At the DFT-PBE level, β-LiGaO2 shows a mean atomic volume of 11.2 Å³/atom. In experiments on LiGaO2 (Pna21), the volume is 10.75 Å³/atom (diffraction). According to r2SCAN+rVV10, WMoSe2Te2 (space group P3m1) (+2.25% biaxial strain in the (0001) plane, other dimensions held) (remark: without LO-TO splitting) has an ω_max(Γ) of 332 cm-1. According to DFT-PBE, ZrCoGe (space group Pnma) has a net spin moment of 0.00 μB/atom. At the DFT-PBE level, Ge3Si (space group C2/m) (-1% biaxial strain in the (001) plane) shows a strain energy of 2.106 meV/atom and a mean in-plane stress σ_∥ (positive = tensile) of -1.457 GPa.